Crystal	Symmetry	Case	Functional	Remark	Average volume per atom [Å^3/atom]	measured
Ag2 Ir5	I4/mmm	-	GGA-PBEsol	-	14.7	-
Be1 Hg1 Pb1 Se4	C2	-	MACE-MPA-0 (machine-learned potential)	-	27.8	-
Pb7 Se8 Sn1	Fm-3m	+0.5% biaxial strain parallel to (001)	r2SCAN-L	-	29.7	-
uranium diarsenide (UAs₂)	Pnma	-	SevenNet-0 (machine-learned potential)	-	21.4	UAs2 (P4/nmm): volume = 21.15 Å³/atom (diffraction)
B2 Co3 Nb1	P6/mmm	-	HSE06 hybrid DFT	-	9.6	-
CrPtAl	P63/mmc	-	vdW-DF-cx	not the ground state	14.6	-
SnPt2S2Se4	Cm	-	r2SCAN+D3(BJ)	-	22.1	-
As6 B4 Ga1 In1	Cm	uniaxial strain ∥ [001]: -2%	HSE06 hybrid DFT	-	16.7	-
Pu1 Sb1 Te1	P4/nmm	-	PET-OMat-S (machine-learned potential)	-	28.4	-
CaAu5Si2	Immm	-1% uniaxial strain along [010]	HSE06 hybrid DFT	-	19.1	-
Zn7HgSe7Te	P3m1	+1% uniaxial strain along [0001]	PET-OMat-S (machine-learned potential)	-	25.3	-
Au1 Ba1	Pnma	uniaxial strain ∥ [010]: +0.75%	DFT-LDA	-	30.8	unstrained Au1 Ba1 (Pnma): volume = 32.83 Å³/atom (diffraction)